Computed values

Ag₆CuPt₇ (Amm2) by r2SCAN => volumetric mass density 15.58 g cm⁻³, ⟨d_NN⟩ 2.755 angstrom, cell length a 3.965 angstrom, unit-cell edge length b 3.944 angstrom, cell length c 28.30 angstrom, Cu–neighbour distance averaged over the 8 closest atoms 2.710 angstrom
CaPbS₄Sn₂ (Imma) by r2SCAN => volumetric mass density 5.090 g cm⁻³, ⟨d_NN⟩ 2.903 angstrom, cell length a 8.254 angstrom, unit-cell edge length b 8.287 angstrom, cell length c 11.70 angstrom, S–neighbour distance averaged over the 6 closest atoms 2.924 angstrom
C₄GeSi₆Sn₅ (Fmm2) by r2SCAN => volumetric mass density 4.895 g cm⁻³, ⟨d_NN⟩ 2.210 angstrom, cell length a 7.360 angstrom, unit-cell edge length b 7.548 angstrom, cell length c 21.56 angstrom, Ge–neighbour distance averaged over the 4 closest atoms 2.063 angstrom
Ru₆TaTi (Pmm2) by r2SCAN => volumetric mass density 12.10 g cm⁻³, ⟨d_NN⟩ 2.618 angstrom, cell length a 4.339 angstrom, unit-cell edge length b 5.465 angstrom, cell length c 4.835 angstrom, Ru–neighbour distance averaged over the 12 closest atoms 2.727 angstrom
CsHg₂SeTe₃Tl (P1) by r2SCAN => volumetric mass density 6.119 g cm⁻³, ⟨d_NN⟩ 2.771 angstrom, cell length a 7.318 angstrom, unit-cell edge length b 7.557 angstrom, cell length c 7.623 angstrom, Te–neighbour distance averaged over the 2 closest atoms 2.770 angstrom
CoFe₃Ni₂Ru (Amm2) by r2SCAN => volumetric mass density 8.953 g cm⁻³, ⟨d_NN⟩ 2.438 angstrom, cell length a 2.924 angstrom, unit-cell edge length b 4.028 angstrom, cell length c 28.03 angstrom, Fe–neighbour distance averaged over the 8 closest atoms 2.491 angstrom
Hg₄SeTe₄Zn (P1) by r2SCAN => volumetric mass density 7.392 g cm⁻³, ⟨d_NN⟩ 2.670 angstrom, cell length a 6.408 angstrom, unit-cell edge length b 7.814 angstrom, cell length c 7.836 angstrom, Zn–neighbour distance averaged over the 4 closest atoms 2.612 angstrom
Cu₂In₂S₄SeZn (Cm) by r2SCAN => volumetric mass density 4.854 g cm⁻³, ⟨d_NN⟩ 2.356 angstrom, cell length a 20.45 angstrom, unit-cell edge length b 3.944 angstrom, cell length c 5.545 angstrom, angle between the a and c axes of the conventional cell 105.7 degrees
GeNbPt (Pnma) by r2SCAN => volumetric mass density 12.45 g cm⁻³, ⟨d_NN⟩ 2.525 angstrom, cell length a 6.519 angstrom, unit-cell edge length b 3.909 angstrom, cell length c 7.547 angstrom, Pt–neighbour distance averaged over the 12 closest atoms 2.839 angstrom [lab value: a = 6.447, b = 3.927, c = 7.502 Å (powder XRD, on the paper's own axes)]
Cd4SnGe3As8 (I-4m2) by r2SCAN => volumetric mass density 5.493 g cm⁻³, ⟨d_NN⟩ 2.526 angstrom, cell length a 8.251 angstrom, cell length c 12.31 angstrom, Ge–neighbour distance averaged over the 4 closest atoms 2.494 angstrom, Sn–neighbour distance averaged over the 4 closest atoms 2.625 angstrom
Ag₂BiKNa₃Sb (Pm) by PBEsol => volumetric mass density 4.810 g cm⁻³, ⟨d_NN⟩ 3.009 angstrom, cell length a 6.067 angstrom, unit-cell edge length b 5.823 angstrom, cell length c 6.524 angstrom, angle between the a and c axes of the conventional cell 101.3 degrees
SSc₄Se₄Te (C2/m) by r²SCAN+rVV10 => volumetric mass density 4.382 g cm⁻³, ⟨d_NN⟩ 2.654 angstrom, cell length a 19.04 angstrom, unit-cell edge length b 3.885 angstrom, cell length c 6.764 angstrom, angle between the a and c axes of the conventional cell 96.84 degrees
BiPPd₄ (Cm) by r2SCAN => volumetric mass density 10.71 g cm⁻³, ⟨d_NN⟩ 2.453 angstrom, cell length a 18.05 angstrom, unit-cell edge length b 3.433 angstrom, cell length c 6.669 angstrom, angle between the a and c axes of the conventional cell 92.71 degrees
NbS₁₁SeTa₃ (Pm) by r²SCAN+D3(BJ) => volumetric mass density 5.870 g cm⁻³, ⟨d_NN⟩ 2.451 angstrom, cell length a 9.441 angstrom, unit-cell edge length b 3.384 angstrom, cell length c 9.837 angstrom, angle between the a and c axes of the conventional cell 106.1 degrees
Ga₄InN₂P₂Sb (Cm) by r2SCAN => volumetric mass density 5.404 g cm⁻³, ⟨d_NN⟩ 2.135 angstrom, cell length a 12.49 angstrom, unit-cell edge length b 3.720 angstrom, cell length c 9.247 angstrom, angle between the a and c axes of the conventional cell 120.0 degrees
Cs₂PbSe₆Sn (P1) by r2SCAN => volumetric mass density 4.805 g cm⁻³, ⟨d_NN⟩ 2.774 angstrom, cell length a 7.281 angstrom, unit-cell edge length b 7.552 angstrom, cell length c 8.180 angstrom, Sn–neighbour distance averaged over the 5 closest atoms 2.646 angstrom